We ran HSE06 on CdAu2SiS4 (I-42m, No. 121) and found that its frequency of the highest optical mode at Γ in the computed cell is 493.5 1/cm.
When ordered Ga0.5Al0.5P (P2/m, No. 10) is calculated with GFN1-xTB (tight binding), the atomic volume is 23 Å3/atom.
We ran r2SCAN on PbSnRh10 (C2/m, No. 12) and found that its ΔH_f is -0.1 eV atom⁻¹.
We ran HSE06 on In2Al3As3Bi2 (Imm2, No. 44) (in the unit cell of In2Al3As3Sb2) and found that its calculated electronic band gap is 0.4 eV.
When Te (P3121, No. 152) (at p = 2 GPa) is calculated with LDA, the frequency of the lowest Γ-point optical mode (negative values denote imaginary frequencies) is 78.00 1/cm.
When AlGaIn2P3Sb (Cm, No. 8) (-1% isotropic strain within the (001) plane) is calculated with r2SCAN, the calculated direct band gap is 0.581 eV.
When SnPtNb6 (Pm-3, No. 200) is calculated with HSE06, the calculated electronic band gap is 0.0 eV.
When RuW (Pm-3m, No. 221) is calculated with MACE-MPA-0 (machine-learned potential), the atomic volume is 15 Å3/atom.
When AgCo2Si2 (P4/mbm, No. 127) is calculated with MACE-MPA-0 (machine-learned potential), the frequency of the lowest Γ-point optical mode (negative values denote imaginary frequencies) is 51.91 1/cm.
We ran AM05 on hexagonal CdS (remark: without LO-TO splitting) and found that its highest-frequency Γ mode without LO–TO splitting is 292 1/cm. When CdS (F-43m) is measured, the highest zone-centre phonon is 246 cm⁻¹ (film, 4.1 nm, 100 K, in situ resonant Raman).
We ran HSE06 on AlAgSr2 (C2, No. 5) and found that its atomic volume is 34 Å3/atom.
We ran rev-vdW-DF2 on Bi3Al3CdZn2Te3 (Cm, No. 8) (remark: doubtful: the gap is so narrow that the bands may be crossed or inverted) and found that its calculated electronic band gap is 0.1 eV.